Task: estimate the PET-OMat-S (machine-learned potential) result for InGaAlAs3 [P63mc].
Answer: elastic constant C44 27.56 GPa, Poisson's ratio (Hill average) 0.263, Vickers hardness (empirical estimate) 4.857 GPa, longitudinal speed of sound in a polycrystal 4.605 km/s, transverse speed of sound in a polycrystal 2.611 km/s and elastic Debye temperature 293.3 K

Task: estimate the HSE06@PBE result for HfSe2 [I41/amd].
Answer: calculated band gap 1.02 eV
When HfSe2 (1T) is measured, the band gap is 1.1 eV (indirect).

Task: estimate the DFT (PBEsol) result for orthorhombic CrNbS4 [No. 65] (-1% uniaxial strain along [001]).
Answer: volume 18.2 Å³ per atom

Q: What does DFT-LDA give for C54-titanium disilicide (+2% uniaxial strain along [001], other dimensions held)?
A: The density of states within about 0.2 eV of the Fermi level is 0.379 states/eV per atom.

Q: What does rev-vdW-DF2 give for monoclinic Ge4SSe2Te [No. 6]?
A: The calculated band gap is 0.63 eV.

Task: estimate the DFT (PBEsol) result for trigonal MgCdZnO3 [No. 156].
Answer: energy of formation -1.70 eV per atom

Task: estimate the DFT-LDA result for InGa3Te4 [P3m1].
Answer: density of states within about 0.2 eV of the Fermi level 0.033 states/eV per atom

Task: estimate the DFT (PBE) result for rhombohedral InAlPSb [No. 160] (+1% uniaxial strain along [11-20]).
Answer: mean transverse strain -0.244 %

Q: What does DFT (PBE) give for orthorhombic tantala (Ta2O5) [No. 59] (-1.5% biaxial strain in the (100) plane)?
A: The longest distance from Ta to its first shell of neighbours is 2.194 Å and the strain normal to the (100) plane is 1.114 %.

Task: estimate the DFT (PBE) result for tetragonal lanthanum niobate (LaNbO4) [No. 115].
Answer: calculated band gap 1.30 eV
In the lab, LaNbO4 (monoclinic fergusonite, C2/c) shows a band gap of 4.35 eV (powder, UV-vis diffuse reflectance).

Q: What does DFT (PBEsol) give for cubic Laves phase MgCu2?
A: The lattice constant a is 6.944 Å, the density is 6.006 g/cm³ and the mean distance to the nearest neighbour is 2.596 Å.
Experimentally, MgCu2 (Fd-3m) has a = 7.066 Å (cubic fcc) and a density of 5.76 g/cm³ (single crystal, 298 K).

Task: estimate the DFT-LDA result for orthorhombic ZnSiN2 [Pna21] (remark: doubtful).
Answer: hole mass (harmonic mean over directions) 1.207 m_e